DFT results

Within MACE-MPA-0 (machine-learned potential), a neutral S vacancy (site 1 of 4) in HgZnGa4S8 [P1] (28-atom cell, from the pure elements) is found to have a formation energy E<sub>f</sub> of 2.7 eV.

Sc<sub>3</sub>Al<sub>2</sub>InN<sub>6</sub> [Cm] was studied in vdW-DF-cx, where its hole effective mass (harmonic mean over directions) equals 0.602 m_e.

Within PBE0@PBE, Si<sub>3</sub>Ge<sub>3</sub>N<sub>8</sub> [C2] is found to have a theoretical E<sub>g</sub> of 5.2 eV.

Within GGA-PBEsol, the point defect Vac<sub>Ga</sub><sup>0</sup> in BaCuGaP<sub>2</sub> [I-4m2] (supercell size: 25 atoms) (remark: doubtful) is found to have a D(E) averaged from about 0.4 eV below to about 0.4 eV above E<sub>F</sub> of 0.355 states/eV per atom.

Within MS2, a 2D sheet of SnPtS<sub>4</sub> [C2/m] (3-layer) is found to have an EA of 5.0 eV.

Within GGA-PBEsol, AlBSb<sub>2</sub> [R3m] is found to have a formation energy from the elements of 0.3 eV/atom.

Within LDA, a chalcopyrite zinc germanium arsenide(110) slab (t<sub>film</sub> = 4.0 Å) is found to have a surface formation energy of 0.7 J m-2.

3R-silver indium oxide was studied in revPBE+D3(BJ), where its volume per atom equals 15 Å3/atom. In experiments on it, the volume is 14.63 Å³/atom (diffraction).

a Zr<sub>3</sub>Ga<sub>2</sub>(100) slab [P4/mbm] (t<sub>film</sub> = 7.3 Å) was studied in GGA-PBE (remark: doubtful: it includes the strain energy of another functional's geometry), where its surface formation energy equals 2.1 J m-2.

The point defect O<sub>i</sub><sup>0</sup> in delta-Pd<sub>2</sub>Al<sub>3</sub> (supercell size: 30 atoms) was studied in GGA-PBEsol, where its maximum host-atom displacement equals 0.359 Å.

Within PET-OMat-S (machine-learned potential), Al<sub>3</sub>GaP<sub>4</sub> [P-43m] is found to have a volume per atom of 21 Å3/atom.

A 2D sheet of SnSb<sub>2</sub>Se<sub>2</sub>Te<sub>2</sub> [R3m] (1L) was studied in vdW-DF-cx, where its formation energy from the elements equals -0.2 eV/atom.

Within GGA-PBE, the (100) surface of HfTiN [Pmn21] (6.3 Å film) is found to have a D(E) averaged from about 0.2 eV below to about 0.2 eV above E<sub>F</sub> of 1.002 states/eV per atom.

a strontium diazenide(100) slab [I4/mmm] (t<sub>film</sub> = 13.5 Å) was studied in LDA, where its surface formation energy equals 1.0 J m-2.

a CoAl<sub>6</sub>(010) slab [Immm] (t<sub>film</sub> = 7.5 Å) was studied in GGA-PBE, where its D(E) averaged from about 0.2 eV below to about 0.2 eV above E<sub>F</sub> equals 0.510 states/eV per atom.

Within GGA-PBE, a copper indium diselenide(11-20) slab [P3m1] (t<sub>film</sub> = 4.1 Å) (remark: doubtful: it includes the strain energy of another functional's geometry) is found to have a surface formation energy of 0.2 J m-2.

Within MACE-MPA-0 (machine-learned potential), C14 ZrMn2 [P63/mmc] is found to have a formation energy from the elements of -0.2 eV/atom. Experiment gives ZrMn2 (P63/mmc) a formation enthalpy of -66.6 kJ/mol (high-temperature drop calorimetry).

Within PET-OMat-S+D3(BJ) (machine-learned potential), a Ga<sub>3</sub>AsSb<sub>2</sub>(100) slab [I-4m2] (t<sub>film</sub> = 8.4 Å) is found to have a surface formation energy of 0.7 J m-2.

Within SevenNet-0 (machine-learned potential), a Mn<sub>2</sub>CoAu(110) slab [P4/mmm] (t<sub>film</sub> = 4.2 Å) (remark: not the ground state) is found to have a surface formation energy of 1.2 J m-2.

Within PBE+D3(BJ), SnGeSe<sub>4</sub> [P2/m] is found to have a volume per atom of 24 Å3/atom.

an InGa<sub>4</sub>Sb<sub>5</sub>(11-20) slab [R3m] (t<sub>film</sub> = 4.4 Å) was studied in GGA-PBEsol, where its mean nearest-neighbor separation equals 2.628 Å, its separation of the film's two opposite outermost atomic planes equals 3.130 Å and its minimum interatomic distance equals 2.606 Å.

Si<sub>2</sub>GeN<sub>4</sub> [P2<sub>1</sub>/m] was studied in PW91, where its theoretical largest spacing between adjacent energy levels near the Fermi level equals 3.480 eV and its theoretical electronic gap between occupied and empty levels equals 3.480 eV.

Si<sub>5</sub>GeN<sub>8</sub> [I-4] was studied in PET-OMat-S (machine-learned potential), where its volume per atom equals 10 Å3/atom.

Within GGA-PBEsol, an AsP(11-20) slab [R3m] (t<sub>film</sub> = 21.8 Å) is found to have an E<sub>vac</sub> − E<sub>F</sub> of 4.9 eV.